| Formula | Symmetry | Case | Method | Remark | Result | experiment |
|---|---|---|---|---|---|---|
| TbAlSn2O7 | P21/c | - | r2SCAN+rVV10 | 4f moments left out | magnetization M 0.0 μB/atom | - |
| hexagonal BTO | - | - | the study of doping limits (r2SCAN, against HSE06's band edges) | - | n-type doping limit below the conduction band minimum -0.85 eV; VBM-referenced Fermi energy at the hole-doping limit 1.35 eV | - |
| ordered Cd0.8Zn0.2O | #36 | - | HSE06 | - | theoretical smallest direct gap 1.29 eV; theoretical band gap with SOC 1.27 eV; ρ_calc 6.47 g cm⁻³; signed distance to the hull of all other phases (positive above) 18 meV per atom | Cd0.8Zn0.2O (alloy, Fm-3m): optical gap = 2.52 eV (film, Optical gap) |
| CuPt-ordered InSb0.5As0.5 | - | - | r2SCAN+rVV10 | - | average volume per atom 31 Å³/atom | - |
| orthorhombic scandium molybdate | - | - | HSE06 | - | average volume per atom 18 Å³/atom | - |
| Ge2O6Sn | #136 | - | r2SCAN | - | theoretical energy band gap 2.0 eV | - |
| GePb3Te4 | #123 | - | r2SCAN+rVV10 | - | formation energy -0.3 eV/atom | - |
| AuO2Tl | #166 | - | PBEsol | - | ρ_calc 11.10 g cm⁻³; signed distance to the hull of all other phases (positive above) 81 meV per atom; electronic DOS g(E_F) 0.39 per eV per atom | - |
| IrSc3Si3 | #62 | - | r2SCAN | - | mean E_vac for a set of vacancies 2.05 eV | - |
| ordered MgSiAs1.5P0.5 | #5 | gap: HSE06, wavelength: 589, thickness: 500 | an independent-particle absorption spectrum (r2SCAN, shifted to HSE06's gap) | - | theoretical optical absorption edge minus bandgap 0.83 eV; index of refraction at 589 nm 3.23; birefringence at 589 nm 0.078 | - |
| (111) Al7Cu16Er6 surface | #225 | - | r2SCAN | - | surface formation energy 1.6 J m-2 | - |
| HO3PTl | #14 | - | HSE06, of the electrons alone, at long wavelengths | - | birefringence Δn 0.028; index of refraction 1.706 | - |
| (001) AsSSc surface | #129 | - | r2SCAN | - | surface formation energy 0.6 J m-2 | - |
| orthorhombic palladium disulfide | #61 | - | r2SCAN+rVV10 | - | theoretical E_g (freestanding monolayer) 1.42 eV | - |
| Ag2BeSiTe4 | I-4 | - | HSE06 with spin-orbit coupling | - | theoretical energy band gap 1.5 eV | - |
| AuInSe2 | #121 | temperature: 300, doping: 20 | scattering in proportion to the density of states in r2SCAN with spin-orbit coupling | - | n-type Seebeck coefficient S (n = 10²⁰ cm⁻³, T = 300 K, scattering rate ∝ DOS) -27 uV/K; thermoelectric power for 10²⁰ holes/cm³ at 300 K in the DOS scattering model 173 uV/K | - |
| Lu2GeO5 | C2/c | - | r2SCAN+rVV10 | - | magnetization M 0.0 μB/atom | - |
| CIn32P31 | #215 | - | r2SCAN+rVV10 | - | magnetization M 0.0 μB/atom | - |
| Ho2MgO6Ti | #14 | - | HSE06 | - | formation energy -3.4 eV/atom | - |
| CaAl2Si2-type BaCd2As2 | P-3m1 | (20-21) surface | r2SCAN+rVV10 | - | surface formation energy 0.7 J m-2 | - |
| Co6Ga3GeMn6 | #166 | - | r2SCAN | - | ρ_calc 8.25 g cm⁻³; signed distance to the hull of all other phases (positive above) 44 meV per atom; E_coh per atom 3.98 eV/atom; electronic DOS g(E_F) 0.51 per eV per atom | - |
| O12SnV6 | #148 | - | r2SCAN | - | elongation of the crystal's equilibrium form 1; degree of flatness of the equilibrium particle shape 1.03; area-weighted mean surface energy from the Wulff construction 0.933 J m-2; formation energy at a particle size of 5 nm -2.401 eV/atom | - |
| CaPtCu | Imma | - | PBEsol | - | average volume per atom 17 Å³/atom | - |
| (10-10) LiO6Os2 surface | #150 | - | the study of adsorption in BEEF-vdW (on RPBE's structures) | - | Bayesian error estimate σ for the adsorption energy of hydrogen (BEEF-vdW) 0.18 eV; Bayesian error estimate σ for the adsorption energy of sulfur (BEEF-vdW) 0.21 eV; spread of the difference between the H* and S* binding energies across the BEEF-vdW ensemble 0.15 eV | - |